First-principles data

PdPtGe (P63mc, #186) by DFT-r2SCAN => mean atomic volume 16.0 Å3/atom
PtSn4-type IrSn4 by PET-MAD-S 1.6 (machine-learned potential) => mean atomic volume 23.2 Å3/atom [measured: IrSn4 (I41/acd): volume 22.66 Å³/atom (diffraction)]